Simulation summary

| Crystal | Symmetry | System | Method | Calculated E$_{gap}$ [eV] | lab value |
|---|---|---|---|---|---|
| TiRu$_{2}$Pt$_{2}$Al$_{3}$ | P4mm, No. 99 | (110) facet, film thickness 6.5 Å | HSE | 0.00 | - |
| TiTa$_{2}$ | I4/mmm, No. 139 | - | r2SCAN+SOC | 0.00 | - |
| Ti$_{3}$Ir | Fm-3m, No. 225 | (110) facet, film thickness 8.8 Å | GGA-PBEsol | 0.00 | bulk Ti3Ir (Pm-3n): band gap 0 eV (a metal, no gap) |
| Nb3Ru4Cu | I4/mmm | (100) surface, 8.8 Å film | HSE | 0.00 | - |
| InGaAl2P2Sb2 | #8 | (010)-oriented surface, 6.2 Å thick film | GGA-PBEsol | 0.51 | - |
| LaIn | - | (110) surface slab, thickness ≈ 14 Å, Ag substituted for the outermost In | AM05 | 0.00 | - |
| Ba3AsClBr2 | P4/mmm | - | AM05 | 0.86 | - |
| Mg$_{2}$Pd$_{4}$Sn$_{3}$ | - | (001) surface slab, ~9 Å thick ({0001} of the parent hexagonal lattice), outermost Sn replaced by Ga | HSE | 0.00 | - |
| Ba$_{4}$SbBr$_{5}$ | C2/m, No. 12 | (110) facet, film thickness 9.5 Å | HSE12 | 2.42 | - |
| La$_{2}$CoPdGe$_{2}$N$_{2}$ | P-4m2, No. 115 | - | PBEsol+DMFT | 0.00 | - |
| Ta$_{3}$Nb$_{4}$Rh | - | (110) surface slab, thickness ≈ 9 Å, Zr substituted for the outermost Nb | HSE | 0.00 | - |
| Ru$_{3}$Al$_{2}$B$_{2}$ | Cmmm, No. 65 | (100) facet, film thickness 6.0 Å | HSE | 0.00 | - |